With r2SCAN, we obtain for RbBaFe₂O₃N in No. 2 a formation enthalpy of -1.60 eV per atom.
Calculations on Cs2AgCoI6 in Fm-3m with r2SCAN yield a formation enthalpy of -0.83 eV per atom.
Calculations on InOsO₄ in No. 18 with r2SCAN yield a formation enthalpy of -1.38 eV per atom.
Calculations on gamma-sodium fluoroberyllate in No. 62 with r²SCAN+rVV10 yield a formation enthalpy of -3.29 eV per atom.
Calculations on lithium fluoroborate in No. 146 with r2SCAN yield a formation enthalpy of -3.15 eV per atom. As measured, LiBF4 (P3121) has a formation enthalpy of -1843 kJ/mol, or -3.184 eV/atom (298.15 K, National Bureau of Standards critical evaluation of thermochemical measurements).
Calculations on NiRuOF₆ in No. 8 with r²SCAN+U yield a formation enthalpy of -1.84 eV per atom.
Calculations on CsLiAu₂ in No. 59 with r2SCAN yield a formation enthalpy of -0.25 eV per atom.
With r²SCAN+rVV10, we obtain for Hf2NCl2 in P-3m1 a formation enthalpy of -1.88 eV per atom.